Simulation summary

We ran DFT-r2SCAN on Al$_{Si}$ (site 1 of 2) in trigonal C$_{5}$MoSi$_{2}$Ta$_{2}$ [P3m1] (1-in-8 replacement) and found that its substitutional energy is -0.6 eV.

We ran WC on Se$_{Br}$ (5-fold site) in monoclinic BeBr$_{3}$Cs [C2/m] (1-in-24 replacement) (remark: doubtful: it includes the strain energy of another functional's geometry) and found that its substitutional energy is 2.7 eV.

We ran DFT-r2SCAN on the (001) surface of Pt8In [I4/mmm] (3.9 Å film) and found that its surface energy is 1.9 J/m2.

When a sheet of RhMnSe4 [P2/m] (1 layer) is calculated with DFT-HSE06 (remark: doubtful: this k-mesh is coarse for a metal), the work function φ is 5.8 eV.

When Sb$_{Pd}^{0}$ (12-fold site) in trigonal PPd$_{6}$Sb$_{2}$ [P31m] (27-atom simulation cell) is calculated with DFT-HSE06, the average DOS within approximately ±0.4 eV of the Fermi level is 0.337 states/eV per atom.

We ran DFT-HSE06 on BaPb4Te2S3 [Imm2] (remark: doubtful: the cell and its end members may not have kept one structure) and found that its formation energy referenced to the Immm phases of BaPb$_{4}$Te$_{5}$ and BaPb$_{4}$S$_{5}$ is 44.65 meV per atom.

When rhombohedral Co$_{3}$Ni [R$\bar{3}$m] is calculated with MEAM (force field), the incompressibility is 204 GPa.

When Ga$_{Al}$ in cubic AlCuNiZr [F$\bar{4}$3m] (1-in-8 replacement) is calculated with DFT-r2SCAN, the average DOS within approximately ±0.4 eV of the Fermi level is 0.440 states/eV per atom.

When a two-dimensional structure of monoclinic PtTe$_{2}$ [C2/m] (1 layer thick) is calculated with rVV10, the calculated minimum vertical band gap is 1.081 eV. Experimentally, PtTe2 (layered 1T, P-3m1) has a band gap of 0.5 eV (monolayer, scanning tunneling spectroscopy).

We ran DFT-r2SCAN on trigonal ClNb$_{2}$S$_{6}$Se$_{5}$Sn$_{4}$ [P3m1] (far configuration) (remark: doubtful: the average over energy may be far from the value at the Fermi level itself, and can even change the other way) and found that its average DOS within approximately ±0.4 eV of the Fermi level is 0.151 states/eV per atom.

When hexagonal FePt$_{3}$ [P6$_{3}$/mmc] is calculated with DFT-PBEsol, the net magnetization is 1.1 Bohr magnetons per atom. In experiments on FePt3 (disordered fcc, Fm-3m), the saturation moment per atom is 1 μB (disordered by cold working, low temperature).

When O$_{i}^{0}$ in hexagonal Fe$_{6}$MgP$_{4}$ [P$\bar{6}$m2] (33-atom simulation cell) is calculated with DFT-PBEsol, the maximum host-atom displacement is 0.342 Å.

When a sheet of HfSn2Se6 [P-31m] (2 layers) is calculated with rev-vdW-DF2, the EA is 5.9 eV.

We ran DFT-PBEsol on the (001) face of monoclinic P$_{2}$Sr [P2$_{1}$/c] (t$_{film}$ = 8.9 Å) (remark: doubtful: the cells may differ in a second way, such as a distortion that only some of them made, so their differences needn't come from the stated change) and found that its surface energy is 0.7 J/m2.

We ran DFT-r2SCAN on Cu substituting for Zn in Rb4CdZnSn2 [C2/m] (1 in 4) and found that its substitutional energy is 1.0 eV.

When the (101) face of tetragonal AuBaNiP [P4/nmm] (t$_{film}$ = 11.0 Å) is calculated with GAM, the average DOS within approximately ±0.2 eV of the Fermi level is 0.575 states/eV per atom.